Calculated properties

When rhombohedral Fe3SeO6 (space group R3) is calculated with PBEsol, the density of states within about 0.2 eV of the Fermi level is 0.996 states/eV per atom, the spin polarisation near the Fermi level is -18.81 % and the largest spin moment on one atom is 3.645 μB.

Experimentally, unstrained S (Fddd) has a volume of 26.15 Å³/atom (293 K, diffraction). When trigonal S (space group P3221) (uniaxial [1-100] strain of -1.5%) is calculated with PET-MAD-S 1.6+D3(BJ) (machine-learned potential), the volume is 24.9 Å³ per atom.

We ran r²SCAN on CdZnSSe (space group Pmm2) and found that its lowest optical phonon at the zone centre (negative if imaginary) is 61.86 cm⁻¹, its mean electronic relative permittivity is 6.006 and its long-wavelength refractive index (mean over directions) is 2.451.

When monoclinic ScIn2AlO6 (space group Cm) (uniaxial [100] strain of +0.5%) is calculated with PBE, the volume is 13.1 Å³ per atom.

When rhombohedral CdGeTi2O6 (space group R3) (lattice fixed to that of MgGeTi2O6) is calculated with r²SCAN, the lowest optical phonon at the zone centre (negative if imaginary) is 102.0 cm⁻¹.

We ran RPBE on orthorhombic ordered GeS0.25Se0.375Te0.375 (space group Pmm2) (remark: doubtful: it includes the strain energy of another functional's geometry) and found that its formation energy is -0.09 eV per atom.

When σ-Ta2Al (uniaxial [110] strain of +1%) is calculated with PBEsol, the mean transverse strain is -0.256 %.

We ran LAK on hexagonal Pt3Pd3GeSi2 (space group P-62m) ((0001)-plane biaxial strain: +3.6%) and found that its density of states within about 0.2 eV of the Fermi level is 0.174 states/eV per atom.

We ran PBE on orthorhombic ordered Sn0.5Ge0.5 (space group Pmm2) (uniaxial [010] strain of -1%) and found that its longest distance from Sn to its first shell of neighbours is 2.818 Å and its mean transverse strain is 0.239 %.

We ran WC on TaNb4VN6 (space group P4/mmm) and found that its density of states within about 0.4 eV of the Fermi level is 0.511 states/eV per atom, its spin polarisation near the Fermi level is 8.37 % and its largest spin moment on one atom is 1.047 μB.

We ran PBE+D3 on orthorhombic Al5NP4 (space group Imm2) (uniaxial [010] strain of +0.8%) and found that its electron effective mass is 0.43 electron masses.

We ran LAK on monoclinic TaNb2P3 (space group Cm) (remark: doubtful: it includes the strain energy of another functional's geometry) and found that its formation energy is -1.01 eV per atom.

We ran PBEsol on monoclinic Li4YTaO6 (space group C2) (remark: without LO-TO splitting) and found that its highest zone-center phonon is 751 cm⁻¹.

We ran PBE on monoclinic LaYSc2O6 (space group Pm) (under an applied pressure of 3 GPa) and found that its lattice constant a is 6.055 Å, its lattice constant b is 3.622 Å, its lattice constant c is 6.183 Å, its density is 5.077 g/cm³, its mean distance to the nearest neighbour is 2.124 Å and its shortest distance from Sc to its first shell of neighbours is 1.946 Å.

In the lab, TaTe2 (C2/m) shows a volume of 26.32 Å³/atom (diffraction). When rhombohedral TaTe2 (space group R-3m) is calculated with LDA, the volume is 25.7 Å³ per atom.

When FePb2TaO6 (space group Fm-3m) is calculated with LAK (remark: not the ground state), the magnetic moment is 0.50 μB per atom.